DFT results

[PBEsol] BiNbO4 (Cmmm): computed energy gap = 1.3 eV; vs observed: BiNbO4 (phase not stated): band gap = 2.6 eV
[EAM (force field)] NiPtCo2Fe2 (#99), (001) biaxial strain, ε∥ = +2.4%, ε⊥ = 0: E_strained − E_unstrained = 16.55 meV per atom, mean in-plane stress σ∥ (positive = tensile) = 9.008 GPa
[GW (G₀W₀@PBE)] cubic BAs (F-43m), -0.5% biaxial strain in the (001) plane: computed direct band gap = 4.042 eV; vs observed: unstrained BAs (zinc blende, F-43m): smallest direct gap = 4.12 eV (300 K, spectroscopic ellipsometry)
[rSCAN] Co3Ti3Ge2Si (#174): computed energy gap = 0.0 eV
[r²SCAN] PtRu (#166), biaxial ε∥ = +0.5%, (0001) plane: min. optical phonon freq. at Γ (imag. as negative) = 117.5 cm⁻¹
[PBE] β-Si3N4 (P63/m), +1.2% uniaxial strain along [1-100]: cell length a = 7.724 Å, c = 2.923 Å, density = 3.111 g/cm^3, average nearest-neighbour interatomic distance = 1.748 Å, d_min(N–first shell) = 1.746 Å, longest N–neighbour distance in the first coordination sphere = 1.757 Å; vs observed: unstrained Si3N4 (hexagonal, P63/m): a = 7.608, c = 2.911 Å (298 K, hexagonal form with the shorter c axis); unstrained Si3N4 (β, hexagonal, P63/m): density = 3.19 g/cm³ (theoretical density)
[RPBE] W2SiGe3 (#38): D(E) averaged from about 0.2 eV below to about 0.2 eV above EF = 0.255 states/eV per atom
[r²SCAN] IrGe (#62), (001) biaxial strain, ε∥ = +1%, ε⊥ = 0: D(E) averaged from about 0.2 eV below to about 0.2 eV above EF = 0.508 states/eV per atom, E_strained − E_unstrained = 3.958 meV per atom, mean in-plane stress σ∥ (positive = tensile) = 4.269 GPa